When CaYSeS in P4/mmm ((1,1) superlattice) is calculated with HSE06, the V/N is 23.0 Å3/atom.
We ran r²SCAN on CrB-type YGe and found that its a-axis lattice constant is 4.285 Å, its b-axis lattice constant is 10.73 Å, its unit-cell parameter c is 3.954 Å, its crystal density is 5.901 g/cc, its mean nearest-neighbour (NN) spacing is 2.828 Å and its average distance from Y to its 7 nearest neighbors is 3.041 Å. When it is measured, a = 4.262, b = 10.694, c = 3.941 Å (powder, diffraction, on the paper's own axes).